Simulation summary

[r²SCAN] ordered CdS0.5Se0.5 [Cm], Cm ordering, 44% unlike pairs: cell parameter a = 15.69 Å, lattice parameter b = 4.255 Å, c lattice constant = 10.12 Å, density = 5.135 g/cc, average nearest-neighbour interatomic distance = 2.578 Å, angle β between the conventional lattice vectors a and c = 105.3 deg
[PBEsol] In1 N4 Sc2 Y1 [I-4m2], [110] axis strained uniaxially by -0.8%: cell parameter a = 4.613 Å, c lattice constant = 9.261 Å, density = 5.893 g/cc, average nearest-neighbour interatomic distance = 2.241 Å, shortest Y–X distance (X in the first shell) = 2.309 Å, longest Y–X distance (X = first-shell neighbor) = 2.394 Å
[PBE] Cd7 S3 Se2 Te2 [Imm2], biaxial ε_∥ = -1%, (010) plane: cell parameter a = 4.343 Å, lattice parameter b = 31.09 Å, c lattice constant = 6.112 Å, density = 5.217 g/cc, average nearest-neighbour interatomic distance = 2.633 Å, shortest S–X distance (X in the first shell) = 2.568 Å
[PBEsol] ordered W0.5Mo0.5 [Cmmm], biaxial ε_∥ = -2%, (100) plane: cell parameter a = 3.190 Å, lattice parameter b = 4.353 Å, c lattice constant = 4.365 Å, density = 15.33 g/cc, average nearest-neighbour interatomic distance = 2.699 Å, shortest W–X distance (X in the first shell) = 2.699 Å
[PBE+D3(BJ)] F4 I1 P1 [P4/nmm]: cell parameter a = 6.568 Å, c lattice constant = 5.672 Å, density = 3.175 g/cc, average nearest-neighbour interatomic distance = 1.832 Å
[PBE] In2AlN3 [P3m1], +2% biaxial strain in the (0001) plane: cell parameter a = 3.485 Å, c lattice constant = 16.59 Å, density = 5.685 g/cc, average nearest-neighbour interatomic distance = 2.050 Å, shortest Al–X distance (X in the first shell) = 1.887 Å, longest Al–X distance (X = first-shell neighbor) = 2.075 Å
[PBEsol] scandium orthotantalate [P-4m2]: cell parameter a = 3.486 Å, c lattice constant = 5.147 Å, density = 7.698 g/cc, average nearest-neighbour interatomic distance = 2.015 Å, smallest separation between any tantalum atom and another atom = 1.978 Å
[PBE+D3(BJ)] Mo1 Re1 S2 Te2 [P3m1], biaxial ε_∥ = -1.5%, (0001) plane: cell parameter a = 3.235 Å, c lattice constant = 12.99 Å, density = 8.485 g/cc, average nearest-neighbour interatomic distance = 2.500 Å, shortest S–X distance (X in the first shell) = 2.357 Å, longest S–X distance (X = first-shell neighbor) = 2.397 Å
[PBE+D3(BJ)] bismuth trioxide [Fdd2]: cell parameter a = 10.98 Å, lattice parameter b = 17.12 Å, c lattice constant = 3.504 Å, density = 9.395 g/cc, average nearest-neighbour interatomic distance = 2.223 Å; vs measured: Bi2O3 (α, P21/c): density 9.39 g/cm³
[PBEsol] V4 Zn5 [I4/mmm], biaxial ε_∥ = +1.6%, (001) plane: cell parameter a = 8.871 Å, c lattice constant = 3.100 Å, density = 7.225 g/cc, average nearest-neighbour interatomic distance = 2.532 Å, shortest V–X distance (X in the first shell) = 2.501 Å, longest V–X distance (X = first-shell neighbor) = 3.100 Å; vs measured: unstrained V4 Zn5 (I4/mmm): a = 8.91, c = 3.224 Å (diffraction)
[r²SCAN] ordered Hf0.75Ti0.25O2 [I-42m], [110] axis strained uniaxially by +1.2%: cell parameter a = 4.994 Å, c lattice constant = 10.36 Å, density = 9.146 g/cc, average nearest-neighbour interatomic distance = 1.968 Å, shortest O–X distance (X in the first shell) = 1.846 Å, longest O–X distance (X = first-shell neighbor) = 2.222 Å
[r²SCAN] Si6 Ta1 V1 Zr1 [P2], [010] axis strained uniaxially by +0.75%: cell parameter a = 4.745 Å, lattice parameter b = 6.629 Å, c lattice constant = 4.789 Å, density = 6.215 g/cc, average nearest-neighbour interatomic distance = 2.552 Å, shortest V–X distance (X in the first shell) = 2.530 Å
[PBE] Al1 Cd1 In1 O4 [R3m], [0001] axis strained uniaxially by -2%: cell parameter a = 3.388 Å, c lattice constant = 26.72 Å, density = 5.966 g/cc, average nearest-neighbour interatomic distance = 2.006 Å, shortest Al–X distance (X in the first shell) = 1.837 Å, longest Al–X distance (X = first-shell neighbor) = 1.957 Å
[PBEsol] PtPd2Cd [C2/m]: cell parameter a = 9.184 Å, lattice parameter b = 2.834 Å, c lattice constant = 4.878 Å, density = 13.84 g/cc, average nearest-neighbour interatomic distance = 2.767 Å, angle β between the conventional lattice vectors a and c = 100.3 deg
[PBEsol] C2 N3 Nb3 Zr2 [Cm], [100] axis strained uniaxially by +1.5%: cell parameter a = 10.66 Å, lattice parameter b = 3.182 Å, c lattice constant = 7.747 Å, density = 7.692 g/cc, average nearest-neighbour interatomic distance = 2.202 Å, shortest C–X distance (X in the first shell) = 2.157 Å
[PBE+D3(BJ)] Hf2SSe2Te [P3m1], -2.4% biaxial strain in the (0001) plane: cell parameter a = 3.621 Å, c lattice constant = 12.46 Å, density = 7.916 g/cc, average nearest-neighbour interatomic distance = 2.641 Å, shortest Te–X distance (X in the first shell) = 2.861 Å, longest Te–X distance (X = first-shell neighbor) = 2.861 Å
[PBEsol] Mn1 O6 Sr2 Ti1 [Fm-3m] (remark: not the ground state): cell parameter a = 7.659 Å, density = 5.530 g/cc, average nearest-neighbour interatomic distance = 2.056 Å
[PBE] In1 Mg5 [P-62m]: cell parameter a = 5.556 Å, c lattice constant = 5.153 Å, density = 2.848 g/cc, average nearest-neighbour interatomic distance = 3.173 Å, shortest In–X distance (X in the first shell) = 3.174 Å, longest In–X distance (X = first-shell neighbor) = 3.208 Å
[PBEsol] InGaAl3As5 [Imm2]: cell parameter a = 4.071 Å, lattice parameter b = 4.075 Å, c lattice constant = 28.77 Å, density = 4.454 g/cc, average nearest-neighbour interatomic distance = 2.478 Å
[PBEsol] trimanganese tetroxide [Fdd2], [001] axis strained uniaxially by -1.6%: cell parameter a = 8.200 Å, lattice parameter b = 9.338 Å, c lattice constant = 7.855 Å, density = 5.053 g/cc, average nearest-neighbour interatomic distance = 1.907 Å, shortest Mn–X distance (X in the first shell) = 1.888 Å; vs measured: unstrained Mn3O4 (I41/amd): density 4.86 g/cm³ (298 K)
[PBE] thortveitite-type In2Ge2O7 [C2/m], at 5 GPa: cell parameter a = 6.704 Å, lattice parameter b = 8.807 Å, c lattice constant = 4.951 Å, density = 5.653 g/cc, average nearest-neighbour interatomic distance = 1.823 Å, shortest In–X distance (X in the first shell) = 2.125 Å; vs measured: In2Ge2O7 (C2/m): a = 6.647, b = 8.773, c = 4.918 Å (300 K, X-ray diffraction, on the paper's own axes)
[PBEsol] Co10 Fe3 Pt1 [P3m1]: cell parameter a = 2.509 Å, c lattice constant = 28.34 Å, density = 10.24 g/cc, average nearest-neighbour interatomic distance = 2.447 Å, shortest Co–X distance (X in the first shell) = 2.409 Å, longest Co–X distance (X = first-shell neighbor) = 2.666 Å
[PBE] C1 Nb1 Sn1 V1 [Pmm2], under 10 GPa pressure: cell parameter a = 2.923 Å, lattice parameter b = 3.006 Å, c lattice constant = 7.385 Å, density = 7.027 g/cc, average nearest-neighbour interatomic distance = 2.149 Å, mean distance d_avg of the 8 nearest atoms from the Nb site = 2.857 Å
[r²SCAN] strontium aluminum tantalate [P4/mmm]: cell parameter a = 3.932 Å, c lattice constant = 7.813 Å, density = 6.588 g/cc, average nearest-neighbour interatomic distance = 2.084 Å, shortest Ta–X distance (X in the first shell) = 1.962 Å, longest Ta–X distance (X = first-shell neighbor) = 1.966 Å